Simulation summary

Formula	Symmetry	Case	Method	Average volume per atom [Å³ per atom]	experimental value
rutile-type ZrO2	P42/mnm	+3.6% biaxial strain in the (001) plane	PET-MAD-S 1.6 (machine-learned potential)	14	unstrained ZrO2 (P21/c): volume = 11.70 Å³/atom (diffraction)